With r2SCAN+rVV10, we obtain for La3PI3 (P-31m) a calculated band gap of 0.00 eV.
Calculations on La3Mn2Fe3O12 (R3, rhombohedral) with PBE+U (remark: the magnetic order is undecided) yield a largest atomic moment of 4.23 μB, a magnetisation of 0.15 T and a lead of parallel spins over the best other order of -126 meV per magnetic atom.
With GGA-PBE, we obtain for OsSi (osmium monosilicide) (Pm-3m, cubic) a shear modulus of 125.2 GPa and a Young's modulus of 328 GPa.
Calculations on BaS2O7 (barium pyrosulfate) (P2/c, monoclinic) with r2SCAN meta-GGA yield a density of 3.21 g/cm³, an energy above competing phases of 24 meV/atom and a cohesive energy of 4.71 eV/atom.
With r2SCAN meta-GGA, we obtain for ZnBeSe2 (I-42d, tetragonal) a calculated least direct gap of 3.16 eV.
Calculations on NaYSe2 (P2/m, monoclinic) with HSE06 hybrid DFT yield a calculated least direct gap of 1.79 eV.
Calculations on CsAgHgTe2 (Cmme, orthorhombic) with HSE06 hybrid DFT yield a calculated least direct gap of 1.94 eV.
Calculations on CrMnGaC (R3m) with GGA-PBE yield an energy of formation of -0.09 eV per atom.
With r2SCAN meta-GGA, we obtain for U2RuC2 (I4/mmm, tetragonal) (anion: C) an energy of hydrolysis to CH4 of -3.28 eV per H₂O.
Calculations on Sc2Ru3Os (P63/mmc, hexagonal) with r2SCAN meta-GGA yield a volume of 16.2 Å³ per atom.
With optB86b-vdW, we obtain for KCaAs (P63/mmc, hexagonal) a volume of 26.4 Å³ per atom.
Calculations on KAuS2 (C2/c) with HSEsol yield an energy of formation of -0.58 eV per atom.
With HSE06 hybrid DFT, we obtain for BiSI (I41md) a calculated band gap of 2.47 eV. In the lab, BiSI (Pnma) shows a band gap of 1.63 eV (band-edge photoluminescence peak at room temperature).
With r2SCAN meta-GGA, we obtain for LiLuGa4 (P-6m2) a volume of 17.9 Å³ per atom.
With GGA-PBE, we obtain for Y2ScB5 (Cmcm, orthorhombic) an energy of formation of -0.60 eV per atom.
Calculations on Y3Sc2Al5B20 (Cmmm) with r2SCAN meta-GGA yield a density of 3.98 g/cm³, a cohesive energy of 5.94 eV/atom and a states at Fermi level of 0.116 per eV per atom.
Calculations on Cs2NaFe3As4 (Ibam) with r2SCAN meta-GGA yield a volume of 29.0 Å³ per atom.
With r2SCAN+rVV10, we obtain for HgPd2Se3 (P-3m1) a bulk modulus of 67 GPa.
Calculations on In3AlAs2P2 (Pmc21) (gap: HSE06, wavelength: 589, thickness: 500) with r2SCAN+rVV10 with independent particles and HSE06's gap yield an electronic permittivity by independent particles of 9.20.
Calculations on BaRhSi (P4/nmm, tetragonal) with optB86b-vdW yield an energy of formation of -0.76 eV per atom.
With GGA-PBE, we obtain for W7Rh2Sn (P4/mmm, tetragonal) a volume of 16.4 Å³ per atom.
With r2SCAN+U, we obtain for BaNi2TeO8 (C2/m, monoclinic) (spin polarization neglected) a density of 5.05 g/cm³ and a states at Fermi level of 0.171 per eV per atom.
Calculations on Gd2Ag2Cd (P4/mbm, tetragonal) with r2SCAN meta-GGA yield a largest atomic moment of 7.22 μB, a magnetisation of 1.49 T, a size of the spin polarisation at Fermi level of 0.0 % and a lead of parallel spins over the best other order of 23 meV per magnetic atom.
Calculations on Ruddlesden-Popper barium orthostannate with HSE06 hybrid DFT yield a calculated least direct gap of 4.82 eV.